At the HSE level, orthorhombic lithium metathiogermanate (Li$_{2}$GeS$_{3}$) (No. 36) shows a computed direct gap E$_{g}$^dir of 3.69 eV.
According to HSE, monoclinic AgP$_{3}$Se$_{6}$ (No. 5) has a computed direct gap E$_{g}$^dir of 1.85 eV.
According to r²SCAN+rVV10, tetragonal BeZnTe$_{2}$ (No. 122) has a computed direct gap E$_{g}$^dir of 2.40 eV.
At the HSE level, Mg6MnO8 (Fm-3m) shows a computed direct gap E$_{g}$^dir of 4.67 eV.
At the HSE level, orthorhombic bismuth antimonate (BiSbO$_{4}$) (No. 52) shows a computed direct gap E$_{g}$^dir of 4.28 eV, a ρ of 8.14 g cm⁻³ and a decomposition energy ΔE$_{d}$ (compound minus competing phases) of -68 meV/atom.
According to HSE, triclinic Nb$_{6}$Sr$_{14}$O$_{29}$ (No. 1) (no spin) has a computed direct gap E$_{g}$^dir of 5.23 eV and a ρ of 5.14 g cm⁻³.
At the HSE level, spinel cadmium aluminate shows a computed direct gap E$_{g}$^dir of 4.48 eV.
At the HSE level, YSGG (YSGG) shows a computed direct gap E$_{g}$^dir of 5.52 eV, a computed energy gap including spin-orbit interaction of 5.50 eV, a ρ of 5.19 g cm⁻³ and a decomposition energy ΔE$_{d}$ (compound minus competing phases) of -23 meV/atom. Experiment gives Y3Sc2Ga3O12 (Ia-3d) a density of 5.2 g/cm³ (garnet, single crystal, undoped).
According to HSE, monoclinic LiLaC$_{2}$N$_{4}$ (No. 11) has a computed direct gap E$_{g}$^dir of 4.40 eV.
At the HSE level, orthorhombic lead chloride shows a computed direct gap E$_{g}$^dir of 4.97 eV. In experiments on it, the band gap is 4.88 eV (orthorhombic, 298 K).
At the HSE level, trigonal Pb$_{3}$Te$_{2}$Se (No. 164) shows a computed direct gap E$_{g}$^dir of 1.01 eV and a computed energy gap including spin-orbit interaction of 0.19 eV.
At the HSE level, phenacite-type ZnLiAsO$_{4}$ shows a computed direct gap E$_{g}$^dir of 5.22 eV.
At the HSE level, monoclinic Zn$_{3}$Sb$_{2}$O$_{8}$ (No. 15) shows a computed direct gap E$_{g}$^dir of 3.41 eV and a computed energy gap including spin-orbit interaction of 3.41 eV.
According to HSE, cubic germanium telluride (No. 225) has a computed direct gap E$_{g}$^dir of 0.48 eV and a computed energy gap including spin-orbit interaction of 0.34 eV. In the lab, GeTe (R3m) shows an optical gap of 0.8 eV (crystalline, approximate absorption edge, probably Burstein-shifted above the true gap).
At the HSE level, Hg3In2Se6 (C2) shows a computed direct gap E$_{g}$^dir of 1.09 eV.
At the HSE level, tetragonal Cd$_{2}$SeS (No. 122) shows a computed direct gap E$_{g}$^dir of 1.79 eV and a computed energy gap including spin-orbit interaction of 1.72 eV.
According to HSE, orthorhombic WTaKO$_{6}$ (No. 46) has a computed direct gap E$_{g}$^dir of 4.98 eV.
At the HSE level, orthorhombic perovskite strontium zirconate (No. 62) shows a computed direct gap E$_{g}$^dir of 5.36 eV, a ρ of 5.46 g cm⁻³ and a decomposition energy ΔE$_{d}$ (compound minus competing phases) of -35 meV/atom. As measured, it has a density of 5.45 g/cm³.
At the HSE level, cubic distrontium germanide (Sr$_{2}$Ge) (No. 225) shows a computed direct gap E$_{g}$^dir of 0.76 eV and a computed energy gap including spin-orbit interaction of 0.75 eV.
According to HSE, monoclinic Au$_{3}$Rb$_{3}$I$_{8}$ (No. 15) has a computed direct gap E$_{g}$^dir of 1.29 eV and a computed energy gap including spin-orbit interaction of 1.25 eV.
At the HSE level, Hg2CdSeS2 (I-4m2) shows a computed direct gap E$_{g}$^dir of 0.64 eV and a computed energy gap including spin-orbit interaction of 0.59 eV.
At the HSE level, orthorhombic Al$_{4}$InSb$_{5}$ (No. 44) shows a computed direct gap E$_{g}$^dir of 1.68 eV.
According to HSE, rhombohedral Cd$_{4}$HgTe$_{5}$ (No. 160) has a computed direct gap E$_{g}$^dir of 1.02 eV and a computed energy gap including spin-orbit interaction of 0.72 eV. Measurements on Cd4HgTe5 (alloy, F-43m) find a band gap of 1.05 eV (300 K, optical transmission).
At the HSE level, monoclinic lithium metavanadate shows a computed direct gap E$_{g}$^dir of 4.74 eV. As measured, it has a band gap of 3.1 eV (powder, 295 K, diffuse reflectance).
At the HSE level, CuHg2AlTe4 (Pmn21) shows a computed direct gap E$_{g}$^dir of 1.01 eV.
According to HSE, orthorhombic Hg$_{3}$Rb$_{2}$Se$_{4}$ (No. 72) has a computed direct gap E$_{g}$^dir of 2.22 eV and a computed energy gap including spin-orbit interaction of 2.08 eV.
At the r²SCAN level, cubic scandium pyrogermanate (Sc$_{2}$Ge$_{2}$O$_{7}$) (No. 227) shows a computed direct gap E$_{g}$^dir of 4.35 eV.
According to HSE, hexagonal Ca$_{2}$NI (No. 194) has a computed direct gap E$_{g}$^dir of 3.43 eV, a computed energy gap including spin-orbit interaction of 3.21 eV, a ρ of 4.04 g cm⁻³ and a decomposition energy ΔE$_{d}$ (compound minus competing phases) of -62 meV/atom.
According to HSEsol, orthorhombic NbZrO$_{4}$F (No. 17) has a computed direct gap E$_{g}$^dir of 4.79 eV, a computed energy gap including spin-orbit interaction of 4.74 eV, a ρ of 4.89 g cm⁻³ and a decomposition energy ΔE$_{d}$ (compound minus competing phases) of 43 meV/atom.
According to HSE, monoclinic Ba$_{2}$SiTe$_{4}$ (No. 11) has a computed direct gap E$_{g}$^dir of 1.90 eV and a computed energy gap including spin-orbit interaction of 1.67 eV.
According to HSE, tetragonal AgLiO (No. 139) has a computed direct gap E$_{g}$^dir of 3.03 eV, a computed energy gap including spin-orbit interaction of 2.39 eV, a ρ of 5.42 g cm⁻³ and a decomposition energy ΔE$_{d}$ (compound minus competing phases) of -30 meV/atom.
At the HSE level, rhombohedral HgMgTeSe (No. 160) shows a computed direct gap E$_{g}$^dir of 1.04 eV and a computed energy gap including spin-orbit interaction of 0.74 eV.